Ge2Au2Te5 (space group P-3m1), P-3m1 order with 29% unlike pairs by DFT-r2SCAN → calculated bandgap energy 0.00 eV
BiSbSeTe2 (space group No. 12), under biaxial strain of +3% in the (100) plane, other dimensions fixed by PBE+D3(BJ) → E_strain 15.49 meV per atom, mean in-plane stress (negative in compression) 2.671 GPa
ordered Hf0.25Ti0.75O2 (space group No. 10), under biaxial strain of -1.5% in the (100) plane, other dimensions fixed by SevenNet-0+D3(BJ) (machine-learned potential) → E_strain 7.989 meV per atom, mean in-plane stress (negative in compression) -7.881 GPa
CdHgZn2Se4 (space group P3m1), P3m1 order with 30% unlike pairs by DFT-PBEsol → energy relative to the P3m1 ordering with 20% unlike pairs -0.183 meV per atom
TaHfC2 (space group No. 123) by revPBE (remark: without LO-TO splitting) → ω_max(Γ) 625 1/cm
VTaCN (space group No. 25) by DFT-r2SCAN → DOS near EF (about ±0.2 eV) 0.640 states/eV per atom
rock-salt YS by DFT-PBE → mass density 4.760 g/cm³, avg. NN distance rNN 2.763 Å, cell parameter a 5.527 Å, average Y-site bond length (6 nearest neighbors) 2.763 Å [measured: density = 4.83 g/cm³, a = 5.496 Å (cubic)]
Cr2CaBaO6 (space group No. 123), ferromagnetic (001) sheets with alternating magnetization by DFT-PBE → magnetic moment 0.00 μB per atom
TiNa2O3 (space group No. 15) by DFT-PBE (remark: doubtful) → mh* (harmonic average over directions) 1.477 m_e
Ni3Er2Si5 (space group No. 72) by DFT-PBE → volume per atom 14.8 A^3/atom
CrTi3ZrN5 (space group No. 107) by DFT-PBE → magnetic moment 0.23 μB per atom
ZrHf2S6, two-dimensional structure, isotropic in-plane strain of +1.5% by HSEsol → electron affinity χ 4.97 eV
1T-NbTe2 (space group No. 164), +1.12% shear, axes [1-100] and [0001] by DFT (LDA) → DOS near EF (about ±0.2 eV) 0.635 states/eV per atom, mean magnitude of the group velocity on the Fermi surface 4.691 10⁵ m/s, E_strain 0.249 meV per atom, tangential stress 0.301 GPa
orthorhombic NiSi (space group No. 62) by DFT-PBE → largest Si–ligand distance in the first coordination shell 2.668 Å
ζ-Zn13Cr by SevenNet-l3i5 (machine-learned potential) → compression modulus 80 GPa
Ti4Hf3N7 (space group No. 71) by vdW-DF2 → DOS near EF (about ±0.4 eV) 0.403 states/eV per atom
GeTa2C2Sn (space group No. 156), biaxially strained by +1% in the (0001) plane by DFT-PBE → volume per atom 17.6 A^3/atom
GdLaO3 (space group No. 156) by DFT-PBE → maximum spin magnetic moment on a single atom 6.905 μB
K2PbZnAs2 (space group P-6m2) by DFT-r2SCAN (remark: doubtful) → DOS near EF (about ±0.2 eV) 0.370 states/eV per atom
MgZn2O3 (space group P3m1), at 16 GPa by HSE06@PBE → calculated bandgap energy 3.35 eV [measured: MgZn2O3 (alloy, P63mc): band gap = 3.99 eV (film, optical transmission)]
ordered Mg0.5Zn0.5O (space group No. 156), biaxially strained by +2% in the (0001) plane by PET-OMat-S (machine-learned potential) → E_strain 5.622 meV per atom, mean in-plane stress (negative in compression) 3.510 GPa
Zn3BeS4 (space group No. 156) by SevenNet-0 (machine-learned potential) → ΔHf -0.83 eV/atom
AlSi2TaO8 (space group I-4m2) by SevenNet-0 (machine-learned potential) → lowest optical phonon frequency at Γ (imaginary shown as negative) -155.5 1/cm
SnMnNAs (space group No. 156) by DFT-PBEsol → DOS near EF (about ±0.2 eV) 0.451 states/eV per atom, mean magnitude of the group velocity on the Fermi surface 2.909 10⁵ m/s, spin polarization around the Fermi energy -15.43 %, maximum spin magnetic moment on a single atom 2.739 μB
WCaO4 (space group No. 141) by DFT-r2SCAN → compression modulus 81 GPa [measured: WCaO4 (scheelite, I41/a): bulk modulus = 74 GPa (powder, ADXRD in diamond-anvil cell)]
ordered Cd0.5Zn0.5S (space group No. 156), under biaxial strain of -4.5% in the (0001) plane, other dimensions fixed by DFT-PBE → lowest optical phonon frequency at Γ (imaginary shown as negative) 23.17 1/cm, direction-averaged optical dielectric constant 6.119, directionally averaged long-wavelength refractive index 2.474
ordered Ge1.5Si0.5C (space group No. 156), under 4 GPa by DFT-PBEsol → volume per atom 15.8 A^3/atom
InNi2ZrCd (space group No. 65) by DFT-PBEsol → volume per atom 16.6 A^3/atom
AgP2 (space group P21/c) by PBE+D4 → calculated min. direct gap 0.587 eV
WAs (space group No. 109) by PW91 (remark: doubtful: it includes the strain energy of another functional's geometry) → ΔHf 0.17 eV/atom
ScAlO3 (space group R-3), R3 order with 57% unlike pairs by DFT-PBEsol → E − E(R3c ordering) 13.57 meV per atom
GaAlIn2Sb4 (space group No. 156) by PBEsol+D3(BJ) → calculated bandgap energy 0.00 eV